| compound | space group | system | functional | result | lab value |
|---|---|---|---|---|---|
| Ta₇PbO₉ | P4/mmm | - | MACE-MPA-0 (machine-learned potential) | C44 62.19 GPa; Poisson's ratio (Voigt–Reuss–Hill average) 0.335; polycrystalline longitudinal sound velocity 5.005 km/s; S-wave velocity of the polycrystalline material 2.496 km/s; Debye temperature from elastic wave velocities 352.9 K | - |
| Cu₄RuTa | F-43m | - | DFT (PBEsol) | Poisson's ratio (Voigt–Reuss–Hill average) 0.329; polycrystalline longitudinal sound velocity 5.350 km/s; S-wave velocity of the polycrystalline material 2.702 km/s; Debye temperature from elastic wave velocities 389.7 K | - |
| Cr₃C₂ | Cmcm | - | DFT (PBEsol) | cell volume per atom 8.7 Å³ per atom | Cr3C2 (Pnma): volume = 9.02 Å³/atom (diffraction) |
| C16H8N2 | P-1 | - | DFT-LDA | calculated energy band gap 1.38 eV | - |
| Au₂Mg₂Ca | I4/mmm | - | MACE-MPA-0 (machine-learned potential) | incompressibility 49 GPa | - |
| Mn₂WGe | P4/mmm | +1.5% biaxial strain in the (001) plane | SCAN | 589 nm reflectivity 63.37 %; optical constant n at 589 nm 4.918; extinction coefficient at 589 nm 4.322; optical constant n at 193 nm 1.641; extinction coefficient at 193 nm 3.097 | - |
| MnCoY | Pmma | - | PBEsol+DMFT | maximum PM-phase persistent d-shell moment 0.573 Bohr magnetons; largest instantaneous d-shell magnetic moment 2.115 Bohr magnetons; effective mass enhancement 1.550 | - |
| TiTa₂Sr₃O₉ | P-3m1 | - | r2SCAN meta-GGA | density of states within about 0.4 eV of the Fermi energy 0.230 states/eV per atom | - |